Computed values

Q: What does PW91 give for CsCl-type RbBr in Pm-3m?
A: The electron effective mass is 0.31 electron masses.

Task: estimate the PET-OMat-S (machine-learned potential) result for zinc-blende GaP in F-43m, cubic.
Answer: volume 20.9 Å³ per atom
Experiment gives GaP (F-43m) a volume of 20.24 Å³/atom (diffraction).

Q: What does HSE06@PBE give for HfSiO4 in I41md?
A: The calculated band gap is 5.29 eV.
Measurements on HfSiO4 (amorphous) find a band gap of 6.0 eV.

Task: estimate the rev-vdW-DF2 result for ordered MoSe0.75Te1.25 in P3m1, trigonal.
Answer: formation energy -0.39 eV per atom

Task: estimate the GLLB-SC result for HfZr2GeO8 in Cm, monoclinic (in the unit cell of Zr2TiGeO8).
Answer: electron effective mass 0.95 electron masses

Q: What does rigid-ion Morse (force field) give for sillimanite (Al2SiO5) (biaxially strained by +0.8% in the (100) plane)?
A: The volume is 10.1 Å³ per atom.
Measurements on unstrained Al2SiO5 (Pnma) find a volume of 10.35 Å³/atom (diffraction).

Q: What does MS2 give for WPO5 in Pnma, orthorhombic (biaxially strained by +1% in the (001) plane) (remark: doubtful)?
A: The density of states within about 0.4 eV of the Fermi level is 0.371 states/eV per atom.

Q: What does PBEsol give for ordered PbSe0.8Te0.2 in C2/m, monoclinic?
A: The lattice constant a is 14.44 Å, the lattice constant b is 4.357 Å, the lattice constant c is 10.67 Å, the density is 8.409 g/cm³, the mean distance to the nearest neighbour is 3.049 Å and the β of the conventional cell is 119.5 °.